Calculations on IrCo3Si8 (Cmmm) with PBEsol yield a formation enthalpy of -0.56 eV atom⁻¹.

Calculations on C9H5N (P-1) with AK13 (remark: doubtful) yield a mh* (harmonic average over directions) of 6.442 mₑ.

With PET-MAD-S 1.6 (machine-learned potential), we obtain for RbIBr6 (R-3m) a lowest ω_opt(Γ) (< 0 if imaginary) of -55.55 cm-1.

Calculations on Ba2RhAu (R3m) with r²SCAN yield a density of states within about 0.2 eV of the Fermi energy of 0.781 states/eV per atom.

Calculations on Rb2Ag2HfTe4 (C2/m) (+1% biaxial strain in the (001) plane) with PBEsol yield an energy relative to the unstrained structure of 1.140 meV per atom and a direction-averaged in-plane stress σip (positive for tension) of 0.593 GPa.

With r²SCAN, we obtain for Sr9Cd4Bi9 (Pbam) (+2% biaxial strain in the (010) plane, other dimensions held) a theoretical energy band gap of 0.00 eV.

With GFN1-xTB (tight binding), we obtain for GeBi2Te4 (R3m) (R3m order with 30% unlike pairs) a cell volume per atom of 28.3 Å^3/atom. When GeBi2Te4 (R-3m) is measured, the volume is 29.61 Å³/atom (diffraction).

Calculations on NbMo2Te6 (C2/m) with rVV10 yield a formation enthalpy of -0.16 eV atom⁻¹.

With HSE06, we obtain for V2Re2STe7 (P3m1) (remark: doubtful: it includes the strain energy of another functional's geometry) a formation enthalpy of -0.24 eV atom⁻¹.

With r²SCAN, we obtain for KNa2YCl6 (R3) (-3% biaxial strain in the (0001) plane) a cell volume per atom of 27.1 Å^3/atom.

Calculations on BaSr2AlO4F (I4/mcm) (-0.8% biaxial strain in the (110) plane) with r²SCAN yield a mh* (harmonic average over directions) of 1.877 mₑ, an energy relative to the unstrained structure of 1.252 meV per atom and a direction-averaged in-plane stress σip (positive for tension) of -1.714 GPa.

Calculations on FeCo4Ga3 (R-3m) (-1% biaxial strain in the (0001) plane) with r²SCAN yield a total magnetic moment per atom of 0.76 μB/atom.